Calculated properties

Zn2GeO4 in R-3 was studied in PBE+D3, where its calculated least direct gap equals 2.06 eV. In experiments on it, the band gap is 4.68 eV.
Within GLLB-SC, monoclinic HfO2 in P21/c (on the r2SCAN structure) is found to have a calculated least direct gap of 7.05 eV. Experimentally, it has a smallest direct gap of 5.61 eV (monoclinic, powder, 300 K, diffuse reflectance).